Simulation summary

cubic indium germanate, +3.6% biaxial strain in the (001) plane by r2SCAN => volume 11.1 Å³/atom [expt.: unstrained In2Ge2O7 (C2/m): volume = 12.73 Å³/atom (300 K, diffraction)]
cubic perovskite NbBaO₃ by PET-OMat-S (machine-learned potential) => volume 14.3 Å³/atom [expt.: volume = 13.18 Å³/atom (diffraction)]
YSc2InN4 (I-4m2) by PBEsol => volume 12.3 Å³/atom
bismuth niobate (Cmmm), at 4 GPa by MACE-MPA-0+D3(BJ) (machine-learned potential) => volume 14.1 Å³/atom [expt.: BiNbO4 (P-1) at ambient pressure: volume = 13.55 Å³/atom (diffraction)]
Pt₂LaGeSi (Pmm2) by PBE => volume 19.4 Å³/atom
W2SeTe3 (P3m1), P3m1 order with 7% unlike pairs by rVV10 => volume 25.2 Å³/atom
Pb₃La₅ (P6₃/mcm), +2.4% biaxial strain in the (0001) plane by PET-MAD-S 1.6 (machine-learned potential) => volume 35.9 Å³/atom
Zn₂LiNa₃S₄ (Imm2), +2.4% uniaxial strain along [100] by PBEsol => volume 19.7 Å³/atom
Al₂RhRu (Pm) by PET-MAD-S 1.6 (machine-learned potential) => volume 13.3 Å³/atom
AuCu3Sn4 (C2/m) by PW91 => volume 20.4 Å³/atom
Al₆Ni₂PtRh₃ (P4mm), -0.75% biaxial strain in the (001) plane by PBEsol => volume 12.9 Å³/atom
TeSe (P4/mmm), -0.75% uniaxial strain along [110] by PBEsol+SOC => volume 26.4 Å³/atom
PdCo₃ (Imm2), -2% uniaxial strain along [100] by SevenNet-0 (machine-learned potential) => volume 12.1 Å³/atom
A15 Mo3Ga (Pm-3n) by PET-OMAD-S (machine-learned potential) => volume 14.8 Å³/atom [expt.: volume = 15.11 Å³/atom (300 K, diffraction)]
Sn₂CaSrO₆ (Fm3̄m), at 5 GPa by r2SCAN => volume 12.9 Å³/atom
half-Heusler TiPtSn (F-43m) by PBEsol => volume 19.4 Å³/atom [expt.: volume = 19.48 Å³/atom (diffraction)]
InAuSeTe (P3m1) by SevenNet-l3i5 (machine-learned potential) => volume 31.8 Å³/atom
Zr₅HfN₆ (P6̄m2), +2.4% biaxial strain in the (11-20) plane by PBE => volume 12.5 Å³/atom
Nb₆CN₅ (C2/m) by PBEsol => volume 10.6 Å³/atom
InGa2Al3N6 (Cm), at 4 GPa by MACE-MPA-0 (machine-learned potential) => volume 11.5 Å³/atom
VLi₂S₂ (P4̄m2) by PBE => volume 18.6 Å³/atom
FeY₂NaO₆ (R3̄), -1.5% uniaxial strain along [0001] by r2SCAN => volume 11.5 Å³/atom
FeNi (I4₁/amd) by SevenNet-0 (machine-learned potential) => volume 11.3 Å³/atom [expt.: FeNi (P4/mmm): volume = 11.49 Å³/atom (diffraction)]
GeSi₃ (P3m1), at 1.5 GPa by r2SCAN => volume 20.4 Å³/atom
Al₅GaN₄As₂ (P3m1), -1.5% biaxial strain in the (0001) plane by PBE => volume 14.1 Å³/atom
Sc2GaAlO6 (P-6m2), -1.5% biaxial strain in the (10-10) plane by MACE-MPA-0 (machine-learned potential) => volume 10.8 Å³/atom
Al4HfZrC5 (R3m), +0.8% biaxial strain in the (0001) plane by PBE => volume 12.2 Å³/atom
B2 ZrRu (Pm3̄m) by PET-OMat-S (machine-learned potential) => volume 17.5 Å³/atom [expt.: volume = 17.16 Å³/atom (diffraction)]
LaNiGa2 (Cmmm), at 3 GPa by PET-OMAD-S (machine-learned potential) => volume 18.5 Å³/atom
MoZrSe4 (P-6m2), -1% biaxial strain in the (0001) plane by GFN1-xTB (tight binding) (remark: doubtful: it relaxed to a cell whose proportions differ from the given one's by over 8%) => volume 21.6 Å³/atom
Mo2SeTe3 (P3m1) by rVV10 => volume 25.2 Å³/atom
WMgCd₂O₆ (I4/m) by PBE => volume 12.0 Å³/atom